Q: What does DFT (LDA) give for NbVN2 (P-6m2)?
A: The atomic volume is 9 Å³ per atom.

Task: estimate the SevenNet-0 (machine-learned potential) result for C3Ta2Ti (No. 164).
Answer: atomic volume 11 Å³ per atom

Measurements on NiSiTi (Pnma) find a volume of 13.19 Å³/atom (diffraction).
Q: What does SCAN give for NiSiTi (No. 216)?
A: The atomic volume is 14 Å³ per atom.

In experiments on NNb (P63/mmc) at ambient pressure, the volume is 10.55 Å³/atom (diffraction).
Q: What does RPBE give for delta′-NNb (at 12 GPa)?
A: The atomic volume is 11 Å³ per atom.

Experimentally, ScAs (Fm-3m) at ambient pressure has a volume of 20.39 Å³/atom (diffraction).
Task: estimate the DFT-PBEsol result for rock-salt ScAs (Fm-3m) (at 8 GPa).
Answer: atomic volume 18 Å³ per atom

Measurements on AlF3 (R-3c) find a volume of 10.90 Å³/atom (diffraction).
Q: What does DFT-PBE give for rhombohedral AlF3?
A: The atomic volume is 12 Å³ per atom.

In the lab, CuSc (Pm-3m) shows a volume of 17.26 Å³/atom (diffraction).
Q: What does SCAN give for CsCl-type CuSc?
A: The atomic volume is 17 Å³ per atom.

Q: What does DFT-PBE give for rock-salt HfC (Fm-3m)?
A: The atomic volume is 13 Å³ per atom.

Q: What does PET-OMat-S (machine-learned potential) give for beta-AlLi (No. 227) (+1% uniaxial strain along [110])?
A: The atomic volume is 16 Å³ per atom.

In the lab, Mg3Sb2 (P-3m1) shows a volume of 26.18 Å³/atom (diffraction).
Q: What does DFT-PBEsol give for Mg3Sb2 (P-3m1)?
A: The atomic volume is 26 Å³ per atom.

Task: estimate the DFT-PBEsol result for Pb2Se2TeZn (No. 139).
Answer: atomic volume 26 Å³ per atom

Task: estimate the DFT (r2SCAN) result for NbW4 (No. 166).
Answer: atomic volume 16 Å³ per atom

In experiments on unstrained F2Hg (Fm-3m), the volume is 14.17 Å³/atom (diffraction).
Q: What does DFT (r2SCAN) give for F2Hg (No. 225) (-0.8% uniaxial strain along [111])?
A: The atomic volume is 14 Å³ per atom.

Q: What does PBEsol+D3 give for GaBP2 (P3m1) (+2% biaxial strain in the (0001) plane)?
A: The atomic volume is 16 Å³ per atom.

Measurements on unstrained YB2 (P6/mmm) find a volume of 11.98 Å³/atom (diffraction).
Task: estimate the DFT (r2SCAN) result for AlB2-type YB2 (P6/mmm) (-1.2% biaxial strain in the (0001) plane).
Answer: atomic volume 12 Å³ per atom

Q: What does DFT-PBEsol give for AlAsBN (No. 160) (-2% biaxial strain in the (0001) plane)?
A: The atomic volume is 12 Å³ per atom.